Calculations on Ni5In2 [Cccm] (biaxial ε∥ = -1.5%, (001) plane) with DFT (PBEsol) yield a volume of 13 Å³ per atom.
Calculations on MnO3Cl [Cmc21] (at 4 GPa) with r2SCAN+D3(BJ) yield a volume of 14 Å³ per atom.
With rVV10, we obtain for SrCdSCl2 [P2/m] a volume of 26 Å³ per atom.
Calculations on calcium dioxide [Fm-3m] with DFT (r2SCAN) yield a volume of 14 Å³ per atom.
With hybrid DFT (HSE06), we obtain for CZSiS [Pc] (biaxial ε∥ = -3%, (001) plane) a volume of 18 Å³ per atom. Experimentally, unstrained Cu2ZnSiS4 (Pmn21) has a volume of 18.26 Å³/atom (296 K, diffraction).
Calculations on Ba2Pd3O5 [Cmmm] (at a pressure of 20 GPa) with MACE-MPA-0 (machine-learned potential) yield a volume of 14 Å³ per atom.
Calculations on Pb2H3Br [P-3m1] with revTPSS yield a volume of 18 Å³ per atom.
Calculations on NbCo4Al3 [I4/mmm] (biaxial ε∥ = +1%, (001) plane) with DFT (r2SCAN) yield a volume of 12 Å³ per atom.
With DFT (r2SCAN), we obtain for LaFeNb2O7Cl [P4/mmm] a volume of 15 Å³ per atom.
Calculations on ScHfNO2 [I212121] (biaxial ε∥ = -1%, (001) plane) with DFT (PBEsol) yield a volume of 12 Å³ per atom.
With DFT (PBEsol), we obtain for In4NAsSb2 [P3m1] a volume of 28 Å³ per atom.
With DFT (PBEsol), we obtain for Mo3Rh [Pm-3n] (biaxial ε∥ = +0.75%, (110) plane) a volume of 15 Å³ per atom.
With DFT (r2SCAN), we obtain for CuPtF6 [P-31c] a volume of 12 Å³ per atom. Experimentally, CuPtF6 (P-1) has a volume of 12.28 Å³/atom (diffraction).
With DFT (PBEsol), we obtain for CoFeAs [F-43m] a volume of 13 Å³ per atom.
Calculations on CdI2-type zirconium(IV) telluride (+1% uniaxial deformation along [11-20]) with r2SCAN+D3(BJ) yield a volume of 31 Å³ per atom.
Calculations on Li2MgNi3H9 [P-3m1] (biaxial ε∥ = +3%, (0001) plane) with DFT (r2SCAN) yield a volume of 7 Å³ per atom.
With MACE-MPA-0 (machine-learned potential), we obtain for Rh2Co3 [I4/mmm] (at a pressure of 4 GPa) a volume of 12 Å³ per atom.
Calculations on Na2ZnSnSe4 [I-42m] (ordered I-42m structure with 100% unlike-atom pairs) with DFT (PBEsol) yield a volume of 23 Å³ per atom.
With DFT (r2SCAN), we obtain for Cr3B4 [Immm] (at a pressure of 8 GPa) a volume of 8 Å³ per atom. Experiment gives Cr3B4 (Immm) at ambient pressure a volume of 8.20 Å³/atom (diffraction).
Calculations on CaPtO3 [Cmcm] with DFT (r2SCAN) yield a volume of 12 Å³ per atom. Experimentally, it has a volume of 11.40 Å³/atom (diffraction).
With DFT (PBEsol), we obtain for BaCdBiF [P4/nmm] a volume of 26 Å³ per atom.
With B1WC, we obtain for plumbous oxide [Pm-3m] a volume of 16 Å³ per atom. Experiment gives PbO (P4/nmm) a volume of 19.64 Å³/atom (diffraction).
Calculations on 1T-silicon ditelluride (+3% uniaxial deformation along [11-20]) with rVV10 yield a volume of 29 Å³ per atom.
With r2SCAN+rVV10, we obtain for CdS [Cmcm] a volume of 22 Å³ per atom. Measurements on CdS (F-43m) find a volume of 24.81 Å³/atom (diffraction).